DFT results

HSE predicts that monoclinic HfPbK₂Te₄ in P2/m (at a pressure of 1 GPa) has a calculated minimum direct band gap of 0.939 eV.
r²SCAN gives tetragonal SnScMg₂ in P4/mmm a room-temperature resistivity of 10.1 micro-ohm cm.
r²SCAN gives rhombohedral HfZnO₃ in R3c (+1.5% axial strain in the [11̄00] direction) (remark: without LO-TO splitting) a highest-frequency Γ mode without LO–TO splitting of 753 cm^-1.
PET-OMAD-S (machine-learned potential) predicts that monoclinic Ga₃InP₂As₂ in Cm (remark: without LO-TO splitting) has a highest-frequency Γ mode without LO–TO splitting of 349 cm^-1.
GGA-PBEsol predicts that cubic Cu₃V in Pm3̄m has a magnetization M of 0.74 μB per atom.
r²SCAN predicts that tetragonal ZnMgTe₂ in P4̄m2 ((001)-plane biaxial strain: -1.5%) has a relative change in the (001) interplanar spacing of 1.705 %.
LDA gives SrCuYS3 in Cmcm (remark: doubtful: it includes the strain energy of another functional's geometry) a formation energy per atom of -1.85 eV per atom.
HSE gives In3GaSb4 in P-4m2 a Debye temperature from elastic wave velocities of 220.0 K.
PET-OMAD-S (machine-learned potential) gives tetragonal GaCs₂Cl₅ in I4mm a B_0 of 11 GPa.
HISS predicts that trigonal Re₄S₅Se₃ in P3m1 has a calculated bandgap energy of 0.00 eV.
DD-r2SCANH gives BaMg2O3 in P-3m1 a calculated minimum direct band gap of 4.003 eV.
GGA-PBEsol predicts that monoclinic Cd₆STe₅ in C2/m has an average of the 6 shortest interatomic distances from the Cd site of 2.957 Å.
GGA-PBEsol gives C54 TiSi₂ in Fddd a V/N of 13.8 Å^3/atom. When it is measured, the volume is 14.14 Å³/atom (diffraction).
GW (G₀W₀@HSE06) predicts that trigonal In₂ScN₃ in P3̄m1 has a calculated minimum direct band gap of 2.258 eV.
r²SCAN gives monoclinic K₂GeBr₄ in C2/m a distance from germanium to the closest atom in its first coordination shell of 2.794 Å and a maximum first-shell bond length around germanium of 2.850 Å.
r²SCAN gives tetragonal W₅MoNb₄Ta₂ in I4/mmm a formation energy per atom of -0.07 eV per atom.
PET-MAD-S 1.6 (machine-learned potential) gives cubic TaLi₃S₄ in P4̄3m a longitudinal sound speed in the polycrystalline material of 2.522 km s⁻¹, an isotropic aggregate V_S of 1.083 km s⁻¹ and a Debye temperature from elastic wave velocities of 120.1 K.
PET-OMAD-S (machine-learned potential) gives trigonal Al₂GaSc₃N₆ in P3̄m1 a shear modulus (VRH average) of 128.5 GPa, a Young's modulus E in the Hill approximation of 323.4 GPa, a second-order elastic constant C11 of 435.1 GPa, a second-order elastic constant C12 of 131.3 GPa, a second-order elastic constant C13 of 101.7 GPa and a second-order elastic constant C33 of 464.4 GPa.
LDA gives Mg5InSi in P4/mmm (remark: doubtful: the k-mesh, or the interpolation on it, may be too coarse) a DOS within ~0.2 eV of E_F of 0.332 states/eV per atom.
r²SCAN predicts that tetragonal SrSeO₄ in I4₁/a ((001)-plane biaxial strain: -2.25%) has a calculated bandgap energy of 4.64 eV.
AM05 predicts that RuNiP in P-62m has a DOS within ~0.2 eV of E_F of 0.752 states/eV per atom.
GGA-PBEsol gives MgLa2Zn3Al4 in P-4m2 a room-temperature resistivity of 22.1 micro-ohm cm.
r²SCAN gives rhombohedral GaSrB₂S₆ in R3̄ a DOS within ~0.4 eV of E_F of 0.638 states/eV per atom and a highest zone-center phonon frequency of the computed cell of 810.1 cm^-1.
HSE predicts that tetragonal PtMoTiHf in P4mm has a V/N of 16.8 Å^3/atom.
r2SCAN+SOC predicts that rhombohedral RhV₂C in R3̄m has a formation energy per atom of -0.57 eV per atom.
HSE gives Sr6Se3TeS2 in C2/m a density ρ of 4.286 g/cm³, a mean nearest-neighbour distance of 3.060 Å, a unit-cell edge length a of 13.98 Å, a lattice parameter b of 6.294 Å, a c of 8.856 Å and a β angle of the conventional unit cell of 108.4 deg.
optB86b-vdW predicts that tetragonal InTe in I4/mcm (remark: doubtful: it includes the strain energy of another functional's geometry) has a formation energy per atom of -0.27 eV per atom. Experiment gives InTe (I4/mcm) a formation enthalpy of -71.2 kJ/mol, or -0.369 eV/atom (298.15 K, direct synthesis in a calorimetric bomb).
PBEsol+D3(BJ) gives hexagonal PCl₃ in P6₃ a formation energy per atom of -0.78 eV per atom.
r²SCAN gives cubic KCsS in F4̄3m an electron effective mass m* of 0.37 m0.
GGA-PBEsol predicts that CaMgS2 in P4/mmm has a long-wavelength refractive index n_∞ averaged over polarisation directions of 2.355 and a Δn (n_e − n_o) of -0.007.
PET-MAD-S 1.6 (machine-learned potential) predicts that monoclinic SnAg₂BaS₂Te₂ in C2 has a formation energy per atom of -0.78 eV per atom.
DSH predicts that B1 SrSe has a calculated minimum direct band gap of 4.363 eV. When it is measured, the smallest direct gap is 4.47 eV (NaCl type, single crystal, 2 K, direct gap at X point).